Formula & Symmetry & Case & experimental value & Theory & Remark & Result \\
\hline
Mg$_3$BN$_3$ & P4/mmm, No. 123 & Hg atom occupying a B lattice site (HgB), 1 in every 8 substituted & - & DFT-r2SCAN & doubtful & calculated widest gap near the Fermi level 1.295 eV \\
V5S4 & I4/m & Ru substituting for V (7-fold site), 20% Ru & - & DFT-r2SCAN & - & lattice constant a 8.863 Å; lattice constant c 3.272 Å; mean distance from the doped site to its 7 nearest neighbours 2.487 Å; change in volume per atom 1.708 % \\
BaRh2In & - & (10-10) film, about 12 Å thick (on the ordered crystal's own axes) & - & DFT-HSE06 & - & work function 2.93 eV \\
intermetallic ZrCoCu$_4$ & F$\bar{4}$3m, No. 216 & neutral Zr-on-Co antisite (ZrCo), calculated in a cell of 24 atoms & - & DFT-r2SCAN & - & density of states within about 0.4 eV of the Fermi level 0.693 states/eV per atom; spin polarisation near the Fermi level -24.24 %; largest spin moment on one atom 1.708 μB \\
strontium aluminum arsenide SrAl$_2$As$_2$ & P6$_3$/mmc, No. 194 & neutral vacant Al site (VAl), 40-atom simulation cell, with respect to the elemental phases & - & SevenNet-0+D3(BJ) (machine-learned potential) & - & formation energy 1.42 eV \\
Sr$_3$Si$_2$As$_4$ & C2/c, No. 15 & (001) slab, film thickness 6.2 Å & - & DFT-r2SCAN & - & electron affinity 2.91 eV \\
barium strontium chromium oxide Ba$_2$SrCr$_2$O$_8$ & R3m, No. 160 & N atom occupying an O lattice site (NO) (site 1 of 4), 1 in every 16 substituted & - & SOGGA & - & density of states within about 0.4 eV of the Fermi level 0.341 states/eV per atom; spin polarisation near the Fermi level 85.29 %; net spin moment of the cell 3 μB; largest spin moment on one atom 0.959 μB \\
intermetallic Pt$_4$Ni$_3$Sn & I4/mmm, No. 139 & (100) slab, film thickness 7.8 Å & - & DFT-PBEsol & - & net magnetic moment 0.24 μB/atom \\
La4Pd3Ag & Pmm2 & - & - & N12 & - & density of states within about 0.4 eV of the Fermi level 1.014 states/eV per atom \\
MgY2Sc & P4/mmm & (110) surface, 7.4 Å film & - & DFT-r2SCAN & - & mean distance to the nearest neighbour 3.196 Å; distance between the film's outermost nuclei 5.243 Å; shortest distance between two atoms 3.123 Å \\
zirconium titanium sulfide Zr$_3$Ti$_2$S$_{10}$ & C2/m, No. 12 & two-dimensional (2D) nanosheet, 2 layers thick & - & MS1 & - & electron affinity 5.54 eV \\
calcium magnesium vanadium oxide CaMgV$_4$O$_{10}$ & Amm2, No. 38 & - & - & DFT-r2SCAN & doubtful & hole mass (harmonic mean over directions) 7.774 m_e \\
Y4AgIn & P4/mmm & Pt substituting for Ag, 1 in 4 & - & DFT-HSE06 & - & substitution energy -2.04 eV \\
TiCu4 & I4/m & Mo substituting for Ti, 1 in 6 & - & DFT-HSE06 & - & substitution energy 2.43 eV \\
high-pressure UO$_3$ & - & (100) slab, film thickness 5.2 Å & - & HLE16 & - & electron affinity 8.11 eV \\
calcium tin oxide CaSnO$_3$ & R$\bar{3}$, No. 148 & - & band gap = 4.4 eV (powder, optical absorption) & DFT-HSE06 & - & calculated widest gap near the Fermi level 4.861 eV; calculated gap between filled and empty levels 4.861 eV \\